DFT results

triclinic Na4 O4 Si1 (space group #2) by hybrid DFT (HSE06) -> calculated energy gap 5.0 eV
monoclinic H2 O8 Se2 Zn1 (space group #14) by hybrid DFT (HSE06) -> calculated energy gap 5.2 eV
trigonal C1 Ca2 F2 N2 (space group #164) by hybrid DFT (HSE06) -> calculated energy gap 5.4 eV
rhombohedral C1 S1 Y2 (space group #166) by hybrid DFT (HSE06) -> calculated energy gap 0.5 eV
rhombohedral N1 S1 Sc2 (space group #166) by DFT (r2SCAN) -> calculated energy gap 0.0 eV
monoclinic Ag2 Al2 Se1 Te3 (space group #5), start: HSE06 by G₀W₀@HSE06 with spin-orbit coupling -> calculated energy gap 2.4 eV
rhombohedral Ca2 Hf7 O16 (space group #148) by hybrid DFT (HSE06) -> calculated energy gap 6.0 eV
trigonal Ba1 Ge1 O6 Te1 (space group #149) by hybrid DFT (HSE06) -> calculated energy gap 5.1 eV
orthorhombic O5 Y2 Zr1 (space group #63) by DD-r2SCANH with spin-orbit coupling -> calculated energy gap 7.0 eV
orthorhombic O12 V1 W4 (space group #42) by r2SCAN+U -> calculated energy gap 0.0 eV
tetragonal Hg1 Mg1 P4 Si2 (space group #82) by r2SCANh -> calculated energy gap 2.3 eV
antifluorite Rb2O (space group #225) by DFT (r2SCAN) -> calculated energy gap 1.8 eV
monoclinic O8 Sc2 V3 (space group #12) by hybrid DFT (HSE06) -> calculated energy gap 0.0 eV
rhombohedral Ca1 S1 Te1 Zn1 (space group #160) by r2SCAN+rVV10 -> calculated energy gap 2.2 eV
tetragonal O4 Sb1 Ta1 (space group #141) by r2SCAN+rVV10 -> calculated energy gap 2.0 eV; vs expt.: O4 Sb1 Ta1 (phase not stated): band gap = 3.7 eV (powder)
orthorhombic Ga1 Li1 S1 Te1 (space group #24) by DFT (r2SCAN) -> calculated energy gap 2.6 eV
hexagonal Cu1 Dy3 S7 Si1 (space group #173) by an optimally tuned hybrid (remark: 4f levels left out) -> calculated energy gap 3.1 eV
orthorhombic I1 Sb1 Se1 (space group #62) by rev-vdW-DF2 -> calculated energy gap 1.2 eV; vs expt.: band gap = 1.7 eV
tetragonal Bi1 Br1 O2 Pb1 (space group #107) by hybrid DFT (HSE06) -> calculated energy gap 2.7 eV; vs expt.: Bi1 Br1 O2 Pb1 (anti-ThCr2Si2 type): band gap = 2.47 eV
rhombohedral Ho1 K1 O2 (space group #166) by r2SCANh (remark: 4f levels left out) -> calculated energy gap 5.4 eV
monoclinic As2 Ba2 Cu1 O8 (space group #12) by hybrid DFT (HSE06) -> calculated energy gap 4.2 eV
zinc-blende BeS (space group F-43m) by DD-r2SCANH -> calculated energy gap 4.8 eV; vs expt.: band gap = 5.5 eV
ScSbTe3 (space group Pnma) by hybrid DFT (HSE06) -> calculated energy gap 1.1 eV
monoclinic O5 Ra1 Ti2 (space group #5) by hybrid DFT (HSE06) -> calculated energy gap 3.8 eV
monoclinic Ag1 Al1 S1 Te1 (space group #9) by HSEsol -> calculated energy gap 2.4 eV
BaNb8O14 (space group Pbam) by hybrid DFT (HSE06) -> calculated energy gap 0.9 eV
La2MoO6 (space group I41/acd) by hybrid DFT (HSE06) -> calculated energy gap 4.0 eV; vs expt.: optical gap = 3.65 eV (at an unstated temperature, by reflection spectroscopy, on a powder)
monoclinic C2 V5 (space group #12) by DFT (r2SCAN) -> calculated energy gap 0.0 eV
orthorhombic Cu2 Hf1 (space group #74) by DFT (r2SCAN) -> calculated energy gap 0.0 eV
Y2SnSe (space group I41/amd) by hybrid DFT (HSE06) -> calculated energy gap 0.0 eV
trigonal Bi2 Pb2 Se5 (space group #164) by HSE06+D3 (remark: without spin-orbit coupling) -> calculated energy gap 0.7 eV
Mg2Cd3Se5 (space group I-4m2) by hybrid DFT (HSE06) -> calculated energy gap 2.2 eV